Ta3NbRu2 (C2/m) was studied in HSE, where its D(E) averaged from about 0.4 eV below to about 0.4 eV above E<sub>F</sub> equals 0.598 states/eV per atom.
Within HSE, Y<sub>5</sub>Ti<sub>3</sub>N<sub>8</sub> (R-3m) (uniaxial strain ∥ [1-100]: -1.6%) is found to have a D(E) averaged from about 0.4 eV below to about 0.4 eV above E<sub>F</sub> of 0.217 states/eV per atom, a strain energy per atom of 3.647 meV atom⁻¹ and a uniaxial stress (+ tensile, − compressive) of -5.963 GPa.
Within r²SCAN, Ba3CrN3 (Cmcm) is found to have a D(E) averaged from about 0.4 eV below to about 0.4 eV above E<sub>F</sub> of 0.487 states/eV per atom.
Within GGA-PBEsol, Nb<sub>3</sub>TiSi<sub>2</sub>Sn<sub>2</sub> (P3m1) is found to have a D(E) averaged from about 0.4 eV below to about 0.4 eV above E<sub>F</sub> of 0.515 states/eV per atom.
Within HSE, Ni<sub>3</sub>Pt<sub>4</sub>Cu (P4/mmm) (uniaxial strain ∥ [001]: +3%) (remark: doubtful) is found to have a volume per atom of 13.7 Å³/atom.
Measurements on unstrained SiO2 (phase not stated) find a static permittivity of 3.9. SiO<sub>2</sub> (P2<sub>1</sub>/c) (under biaxial strain of -2% in the (001) plane) was studied in GGA-PBEsol, where its static k value equals 3.9.
Within GGA-PBEsol, HfSnO4 (I-4m2) is found to have a volume per atom of 13.9 Å³/atom.
Within r²SCAN+rVV10, CuSn<sub>3</sub>O<sub>4</sub> (P4mm) (under biaxial strain of -2% in the (001) plane) is found to have a D(E) averaged from about 0.4 eV below to about 0.4 eV above E<sub>F</sub> of 0.161 states/eV per atom, a strain energy per atom of 10.18 meV atom⁻¹ and an average in-plane stress (tensile positive) of -4.922 GPa.
Within r²SCAN, Rh<sub>21</sub>CoPt<sub>2</sub> (Immm) is found to have a D(E) averaged from about 0.4 eV below to about 0.4 eV above E<sub>F</sub> of 1.319 states/eV per atom, a degree of spin polarisation around E<sub>F</sub> of 2.00 % and a largest on-site spin moment of 2.267 Bohr magnetons.
Within PET-OMAD-S (machine-learned potential), ordered Mg<sub>0.5</sub>Zn<sub>0.5</sub>O (P3m1) is found to have a volume per atom of 11.9 Å³/atom.
Cu<sub>2</sub>GeAs<sub>2</sub> (I-42d) was studied in r²SCAN, where its reflectance at 589 nm equals 49.61 %, its optical constant n at 589 nm equals 4.968, its k (589 nm) equals 1.955, its optical constant n at 193 nm equals 1.602 and its k (193 nm) equals 2.412.
In experiments on WS2 (2M (monoclinic, 1T' layers), C2/m), the Debye temperature is 213.4 K (powder, calorimetric, heat capacity). WS<sub>2</sub> (Pa-3) was studied in vdW-DF2, where its speed of sound (shear waves, polycrystal) equals 2.868 km/s and its Debye temperature from elastic wave velocities equals 358.4 K.
Experimentally, unstrained Y3GaO6 (Cmc21) has a band gap of 5.49 eV (powder, UV-visible absorption). Y<sub>3</sub>GaO<sub>6</sub> (Cmc2<sub>1</sub>) (uniaxial strain ∥ [100]: +1.6%) was studied in r²SCAN, where its theoretical E<sub>g</sub> (direct) equals 4.352 eV.
CoNi<sub>4</sub>Cu<sub>3</sub> (P2/m) was studied in WC, where its magnetization M equals 0.42 μB per atom.
NaSrHgBi (F-43m) was studied in mTASK, where its reciprocal of the direction-averaged inverse hole effective mass equals 0.262 m_0.
Rb3OsO4 (I4/mmm) was studied in MACE-MPA-0 (machine-learned potential), where its wavenumber of the lowest-lying optical phonon at the Brillouin zone centre (negative if imaginary) equals 11.35 cm-1.
Within optB88-vdW, NpPt (Cmcm) (+3% (001) biaxial strain, out-of-plane dimension fixed) is found to have a theoretical energy band gap of 0.00 eV.
In experiments on CaC2 (C11 tetragonal, I4/mmm) at ambient pressure, a = 3.87, c = 6.37 Å. In experiments on CaC2 (tetragonal, I4/mmm) at ambient pressure, the density is 2.2 g/cm³. Within GGA-PBEsol, CaC<sub>2</sub> (I4/mmm) (pressurized to 6 GPa) is found to have a unit-cell parameter a of 3.697 Å, a cell parameter along the c axis of 6.241 Å, a density ρ of 2.496 g/cc, a mean nearest-neighbour (NN) spacing of 1.669 Å, a shortest center-to-vertex distance in the C coordination polyhedron of 1.258 Å and a longest C–neighbour distance in the first coordination sphere of 1.258 Å.
Mn<sub>2</sub>CoS<sub>2</sub>O<sub>4</sub> (Cm) (uniaxial strain ∥ [010]: +1.6%, transverse dimensions constant) was studied in HISS, where its theoretical energy band gap equals 0.00 eV.
β-Sn (uniaxial strain ∥ [001]: -1.2%) was studied in PET-OMat-S (machine-learned potential), where its strain energy per atom equals 1.107 meV atom⁻¹ and its uniaxial stress (+ tensile, − compressive) equals -1.084 GPa.
Li5MnPt6 (Immm) was studied in SevenNet-0 (machine-learned potential) (remark: not the ground state), where its volume per atom equals 14.2 Å³/atom.
Within mBEEF, BiAsSe<sub>2</sub>Te (R-3m) (at the lattice parameters of BiSbSe<sub>2</sub>Te) is found to have a theoretical E<sub>g</sub> (direct) of 0.721 eV.
Cu2SiSTe2 (I4mm) was studied in GGA-PBEsol, where its formation enthalpy equals 0.00 eV/atom.
Mn<sub>4</sub>PtPd<sub>2</sub>Ni<sub>3</sub> (P4mm) was studied in r²SCAN (remark: without LO-TO splitting), where its top zone-centre optical mode equals 265 cm-1.